DFT results

At the r2SCAN level, LiPN₂ in Pca2₁ shows a cell volume per atom of 9 Å³ per atom. In experiments on LiPN2 (I-42d), the volume is 9.31 Å³/atom (diffraction).
According to r2SCAN+rVV10, CuRu2OI6 in C2/m has a crystallographic density D_x of 5.65 g/cc, an E_hull (compound itself excluded from the hull) of 110 meV/atom and an E_coh per atom of 3.12 eV/atom.
At the r2SCAN level, ZrCo₃Ga₂ in P-3m1 shows a shear modulus of 81 GPa and a Young modulus of 206 GPa.
At the r2SCAN+rVV10 level, BiSbF in P2₁/c shows a crystallographic density D_x of 7.83 g/cc, an E_hull (compound itself excluded from the hull) of 45 meV/atom, an E_coh per atom of 3.23 eV/atom and an electronic density of states at the Fermi level N(E_F) of 0.07 per eV per atom.
According to r2SCAN, Ti₂VCoZnSi in Cmcm has a maximum local magnetic moment of 1.36 μ_B, a magnetization of 0.00 T, a modulus of the electron spin polarization P(E_F) of 0.00 % and an energetic preference for ferromagnetism over the lowest-lying alternative ordering of -15 meV per magnetic atom.
At the r2SCAN level, ScTi₃Mn₄ in Im-3m (no spin) shows a crystallographic density D_x of 6.27 g/cc, an E_coh per atom of 3.70 eV/atom and an electronic density of states at the Fermi level N(E_F) of 1.632 per eV per atom.
At the r2SCAN+U level, Ni₂HfO₅ in P1 shows a crystallographic density D_x of 7.41 g/cc and an E_hull (compound itself excluded from the hull) of 169 meV/atom.
According to r2SCAN+rVV10, CoGa₂VTe₆ in P3m1 has a ΔH_f of -0.3 eV/atom.
According to r2SCAN+rVV10, YAu₄P₂F in Pm has a crystallographic density D_x of 10.97 g/cc, an E_hull (compound itself excluded from the hull) of 127 meV/atom, an E_coh per atom of 4.43 eV/atom and an electronic density of states at the Fermi level N(E_F) of 0.19 per eV per atom.
At the r2SCAN level, MoFe₃Al₆Si₂ in C222 shows a maximum local magnetic moment of 1.65 μ_B and a magnetization of 0.00 T.
According to r2SCAN, the (111) Ti₄Cr₂InSn surface in P-4m2 has a work function Φ of 3.9 eV.
At the r2SCAN+rVV10 level, CsMoO₃F in I-42m shows a ΔH_f of -2.5 eV/atom.
According to r2SCANh, Be2SiC2 in P63mc has a calculated E_g of 2.9 eV.
At the r2SCAN level, BeB12N2 in R-3m shows a magnetic moment per atom of 0.0 μ_B/atom.
According to r2SCAN, the (021) BaPd₅Bi₃ surface in Cmcm has a work function Φ of 3.5 eV.
At the r2SCAN level, PtV₄N₃ in P6₃/mmc (no spin) shows a compression modulus of 306 GPa.